Computed values

Na6MnSe4 [P63mc] / r2SCAN+rVV10 / ω_max 255 cm^-1 / highest LO phonon frequency at Γ 255 cm^-1 / phonon band center 139 cm^-1 / Debye temperature from the first moment of the phonon density of states 268 K / largest frequency gap in the phonon band structure 0 cm^-1 / energy of zero-point lattice vibrations 25.9 meV per atom
orthorhombic europium(II) carbonate (EuCO₃) [Pnma, #62] / DFT (r2SCAN) / ω_max 1548 cm^-1 / highest LO phonon frequency at Γ 1548 cm^-1 / phonon band center 510 cm^-1 / Debye temperature from the first moment of the phonon density of states 978 K / largest frequency gap in the phonon band structure 412 cm^-1 / energy of zero-point lattice vibrations 94.8 meV per atom
trigonal Mo₂Te₃Se [P3m1, #156] / r2SCAN+rVV10 / ω_max 319 cm^-1 / highest LO phonon frequency at Γ 319 cm^-1 / phonon band center 169 cm^-1 / Debye temperature from the first moment of the phonon density of states 324 K / largest frequency gap in the phonon band structure 32 cm^-1 / energy of zero-point lattice vibrations 31.4 meV per atom
tetragonal La₂Zr₂O₅S₂ [I4/mmm, #139] / DFT (r2SCAN) / ω_max 945 cm^-1 / highest LO phonon frequency at Γ 945 cm^-1 / phonon band center 284 cm^-1 / Debye temperature from the first moment of the phonon density of states 546 K / largest frequency gap in the phonon band structure 68 cm^-1 / energy of zero-point lattice vibrations 52.9 meV per atom
TeO2 [Ima2] / DFT (r2SCAN) / ω_max 817 cm^-1 / highest LO phonon frequency at Γ 817 cm^-1 / phonon band center 319 cm^-1 / Debye temperature from the first moment of the phonon density of states 612 K / largest frequency gap in the phonon band structure 27 cm^-1 / energy of zero-point lattice vibrations 59.3 meV per atom [expt.: TeO2 (P43212): Debye temperature = 231.9 K (single crystal, 303 K, from elastic constants, resonant ultrasound elastic constants)]
orthorhombic CsVOF₃ [Pbam, #55] / r2SCAN+U / ω_max 1041 cm^-1 / highest LO phonon frequency at Γ 1041 cm^-1 / phonon band center 280 cm^-1 / Debye temperature from the first moment of the phonon density of states 537 K / largest frequency gap in the phonon band structure 382 cm^-1 / energy of zero-point lattice vibrations 52.0 meV per atom
rhombohedral Bi₂SeS₂ [R-3m, #166] / r2SCAN+rVV10 / ω_max 259 cm^-1 / phonon band center 131 cm^-1 / Debye temperature from the first moment of the phonon density of states 251 K / largest frequency gap in the phonon band structure 0 cm^-1 / energy of zero-point lattice vibrations 24.4 meV per atom / specific heat c_v at 298 K 0.213 J g⁻¹ K⁻¹
rhombohedral CrIrF₆ [R-3, #148] / r2SCAN+U / ω_max 651 cm^-1 / highest LO phonon frequency at Γ 622 cm^-1 / phonon band center 329 cm^-1 / Debye temperature from the first moment of the phonon density of states 632 K / largest frequency gap in the phonon band structure 55 cm^-1 / energy of zero-point lattice vibrations 61.2 meV per atom
rhombohedral In₇S₁₀ [R32, #155] / r2SCAN+rVV10 / ω_max 377 cm^-1 / highest LO phonon frequency at Γ 377 cm^-1 / phonon band center 191 cm^-1 / Debye temperature from the first moment of the phonon density of states 367 K / largest frequency gap in the phonon band structure 45 cm^-1 / energy of zero-point lattice vibrations 35.6 meV per atom
Ba6Os2ON6 [R-3] / DFT (r2SCAN) (remark: may be too low, without LO-TO splitting) / ω_max 887 cm^-1
orthorhombic K₃Y(BO₃)₂ [Pnnm, #58] / DFT (r2SCAN) / ω_max 1342 cm^-1 / phonon band center 419 cm^-1 / Debye temperature from the first moment of the phonon density of states 804 K / largest frequency gap in the phonon band structure 219 cm^-1 / energy of zero-point lattice vibrations 78.0 meV per atom / specific heat c_v at 298 K 0.666 J g⁻¹ K⁻¹
orthorhombic Mn₅Fe [Cmmm, #65] / DFT (r2SCAN) / ω_max 283 cm^-1 / phonon band center 187 cm^-1 / Debye temperature from the first moment of the phonon density of states 359 K / largest frequency gap in the phonon band structure 0 cm^-1 / energy of zero-point lattice vibrations 34.8 meV per atom / specific heat c_v at 298 K 0.421 J g⁻¹ K⁻¹
monoclinic BaCaCoN₂ [C2/m, #12] / DFT (r2SCAN) / ω_max 657 cm^-1 / phonon band center 262 cm^-1 / Debye temperature from the first moment of the phonon density of states 503 K / largest frequency gap in the phonon band structure 68 cm^-1 / energy of zero-point lattice vibrations 48.8 meV per atom / specific heat c_v at 298 K 0.402 J g⁻¹ K⁻¹
Bi2Ga2Al2O9 [Pbam] / DFT (r2SCAN) / ω_max 947 cm^-1 / highest LO phonon frequency at Γ 947 cm^-1 / phonon band center 384 cm^-1 / Debye temperature from the first moment of the phonon density of states 737 K / largest frequency gap in the phonon band structure 76 cm^-1 / energy of zero-point lattice vibrations 71.5 meV per atom
3R-molybdenum ditelluride / r2SCAN+rVV10 / ω_max 293 cm^-1 / highest LO phonon frequency at Γ 293 cm^-1 / phonon band center 159 cm^-1 / Debye temperature from the first moment of the phonon density of states 305 K / largest frequency gap in the phonon band structure 43 cm^-1 / energy of zero-point lattice vibrations 29.5 meV per atom
orthorhombic SrCu₂GeSe₄ [Ama2, #40] / DFT (r2SCAN) / ω_max 284 cm^-1 / highest LO phonon frequency at Γ 284 cm^-1 / phonon band center 138 cm^-1 / Debye temperature from the first moment of the phonon density of states 264 K / largest frequency gap in the phonon band structure 40 cm^-1 / energy of zero-point lattice vibrations 25.6 meV per atom [expt.: Debye temperature = 240 K (polycrystal, calorimetric, Cp/T against T^2)]
6H hexagonal perovskite rubidium magnesium chloride / r2SCAN+rVV10 / ω_max 365 cm^-1 / phonon band center 153 cm^-1 / Debye temperature from the first moment of the phonon density of states 294 K / largest frequency gap in the phonon band structure 0 cm^-1 / energy of zero-point lattice vibrations 28.5 meV per atom / specific heat c_v at 298 K 0.544 J g⁻¹ K⁻¹
BaLaCrO4 [I4mm] / r2SCAN+U / ω_max 734 cm^-1 / highest LO phonon frequency at Γ 657 cm^-1 / phonon band center 292 cm^-1 / Debye temperature from the first moment of the phonon density of states 561 K / largest frequency gap in the phonon band structure 10 cm^-1 / energy of zero-point lattice vibrations 54.3 meV per atom
monoclinic cesium sulfamate (CsNH₂SO₃) [P2₁/c, #14] / DFT (r2SCAN) / ω_max 3443 cm^-1 / highest LO phonon frequency at Γ 3443 cm^-1 / phonon band center 776 cm^-1 / Debye temperature from the first moment of the phonon density of states 1490 K / largest frequency gap in the phonon band structure 1686 cm^-1 / energy of zero-point lattice vibrations 144.4 meV per atom
rhombohedral Sc₆SbO₁₂ [R-3, #148] / DFT (r2SCAN) (remark: may be too low, without LO-TO splitting) / ω_max 731 cm^-1
hexagonal cesium vanadium trichloride (CsVCl₃) [P6₃/mmc, #194] / r2SCAN+U+rVV10 / ω_max 323 cm^-1 / highest LO phonon frequency at Γ 321 cm^-1 / phonon band center 157 cm^-1 / Debye temperature from the first moment of the phonon density of states 302 K / largest frequency gap in the phonon band structure 0 cm^-1 / energy of zero-point lattice vibrations 29.3 meV per atom
SrAl2Sb2O7 [R32] / DFT (r2SCAN) / ω_max 1006 cm^-1 / highest LO phonon frequency at Γ 1006 cm^-1 / phonon band center 380 cm^-1 / Debye temperature from the first moment of the phonon density of states 729 K / largest frequency gap in the phonon band structure 160 cm^-1 / energy of zero-point lattice vibrations 70.6 meV per atom
hexagonal LaCuO₂ [P6₃/mmc, #194] / DFT (r2SCAN) / ω_max 709 cm^-1 / phonon band center 269 cm^-1 / Debye temperature from the first moment of the phonon density of states 515 K / largest frequency gap in the phonon band structure 155 cm^-1 / energy of zero-point lattice vibrations 49.9 meV per atom / specific heat c_v at 298 K 0.358 J g⁻¹ K⁻¹
BiMn2O5 [Pbam] / r2SCAN+U / ω_max 683 cm^-1 / phonon band center 358 cm^-1 / Debye temperature from the first moment of the phonon density of states 687 K / largest frequency gap in the phonon band structure 0 cm^-1 / energy of zero-point lattice vibrations 66.6 meV per atom / specific heat c_v at 298 K 0.382 J g⁻¹ K⁻¹